Calculated properties

PBEsol+SOC predicts that Ba2SrMn2O8 (R-3m) (-1.5% biaxial strain in the (0001) plane) has a maximum atom-resolved spin moment of 1.561 μB and a magnitude of the largest atomic orbital magnetic moment of 0.033 μB.
As measured, Mn2GeS4 (orthorhombic, Pnma) has an ordered moment of 4.7 μB (for Mn, 4.2 K). r²SCAN predicts that Mn2GeS4 (I-42m) (remark: doubtful: it relaxed to a cell whose proportions differ from the given one's by over 8%) has a maximum atom-resolved spin moment of 4.264 μB.
PBEsol predicts that Mg1 O3 V1 (Cmcm, orthorhombic) (-3% uniaxial deformation along [001]) has a maximum atom-resolved spin moment of 0.752 μB, an E(ε) − E(0) of 7.659 meV per atom and a uniaxial stress (+ tensile, − compressive) of -5.903 GPa.
LDA+U gives Cu1 Fe2 I1 O6 (R3, rhombohedral) a maximum atom-resolved spin moment of 4.086 μB.
HSE06 predicts that A-type Gd2O3 (shear strain of +3.38% between the [1-100] and [0001] directions) has a maximum atom-resolved spin moment of 6.921 μB, an E(ε) − E(0) of 4.028 meV per atom and a shear stress of 2.692 GPa.
BLYP gives Bi1 Fe2 O8 Sb1 (Immm, orthorhombic) a maximum atom-resolved spin moment of 3.821 μB.
When unstrained Fe1 O4 Ta1 (P42/mnm) is measured, the ordered moment is 2.96 μB (for Fe, 77 K). r²SCAN predicts that Fe1 O4 Ta1 (I-4m2, tetragonal) (-3.6% biaxial strain in (001), no Poisson relaxation) (remark: doubtful: the result may have an error that comes from the set-up or the analysis) has a maximum atom-resolved spin moment of 3.851 μB.
r2SCAN+rVV10 gives Cl1 Fe1 K1 O6 (P312, trigonal) a maximum atom-resolved spin moment of 1.676 μB.
As measured, Ag1 Ce1 Ge1 (P63mc) has an ordered moment of 1.6 μB (for Ce, neutron powder diffraction). HISS predicts that Ag1 Ce1 Ge1 (P6_3mc, hexagonal) has a maximum atom-resolved spin moment of 0.999 μB.
HSE06 predicts that Gd5 O12 Sc1 Te1 (P1, triclinic) has a maximum atom-resolved spin moment of 6.922 μB and a ΔE_mix vs. R-3 Gd6TeO12 and R-3 Sc6TeO12 of 12.03 meV per atom.
HSE06 predicts that Mo1 O3 Y1 (Pnma, orthorhombic) (+1.2% uniaxial deformation along [001]) (remark: not the ground state) has a maximum atom-resolved spin moment of 1.934 μB, an E(ε) − E(0) of 0.921 meV per atom and a uniaxial stress (+ tensile, − compressive) of 1.983 GPa.
WC predicts that Co1 Zn1 (Pm-3m, cubic) (remark: doubtful) has a maximum atom-resolved spin moment of 0.667 μB.
r²SCAN gives Ca1 O8 V2 Zn3 (R-3m, rhombohedral) a maximum atom-resolved spin moment of 0.864 μB and a ΔE_mix vs. Fd-3m Ca2VO4 and Fd-3m Zn2VO4 of 21.92 meV per atom.
r²SCAN predicts that Ag1 Mn1 O2 (C2/m, monoclinic) (-2% biaxial strain parallel to (100)) (remark: not the ground state) has a maximum atom-resolved spin moment of 3.444 μB, an E(ε) − E(0) of 6.357 meV per atom and a ⟨σ_∥⟩ (tension positive) of -4.038 GPa.
PBEsol predicts that Mn4 S3 Se1 (Cm, monoclinic) (keeping the Cd4S3Se lattice) has a maximum atom-resolved spin moment of 4.475 μB.
PBEsol predicts that Sr2CrO2Cl2 (I4/mmm) (on the lattice of Sr2CoO2Cl2) has a maximum atom-resolved spin moment of 3.011 μB.